{"compound": "GeSi2N4", "space_group": "Pm, no. 6", "system": "under uniaxial strain of +2% in the [010] direction", "method": "DFT (PBE)", "computed band gap [eV]": 3.62}
{"compound": "RuRh", "space_group": "C2", "system": "at 8 GPa", "method": "DFT (PBEsol)", "DOS near EF (about ±0.2 eV) [states/eV per atom]": 0.908}
{"compound": "CdSnO2", "space_group": "P4/nmm, no. 129", "system": "under an applied pressure of 1 GPa", "method": "DFT-LDA", "volume per atom [Å3/atom]": 14.9}
{"compound": "PbSnGeTe4", "system": "sheet, +0.8% biaxial strain in its plane", "method": "DFT (PBE)", "DOS near EF (about ±0.2 eV) [states/eV per atom]": 0.517}
{"compound": "PtCo3SnS2", "space_group": "R-3m, no. 166", "method": "PET-OMat-S (machine-learned potential)", "shear modulus (VRH average) [GPa]": 48.19, "E_VRH [GPa]": 124.6, "C11 [GPa]": 150.7, "C12 [GPa]": 52.21, "C13 [GPa]": 76.99, "C33 [GPa]": 211.4}
{"compound": "kappa-carbide Fe3AlC", "method": "DFT (PBEsol)", "volume per atom [Å3/atom]": 10.4}
{"compound": "HfSnS4", "space_group": "Cmmm", "system": "-2.4% biaxial strain in the (001) plane, other dimensions held", "method": "r2SCAN meta-GGA", "DOS near EF (about ±0.2 eV) [states/eV per atom]": 0.036, "E_strained − E_unstrained [meV per atom]": 16.18, "half-trace of the in-plane stress tensor (compression negative) [GPa]": -4.939}
{"compound": "antifluorite K2Se", "space_group": "Fm-3m", "method": "PET-MAD-S 1.6+D3(BJ) (machine-learned potential)", "volume per atom [Å3/atom]": 36.5, "expt.": "volume = 37.69 Å³/atom (diffraction)"}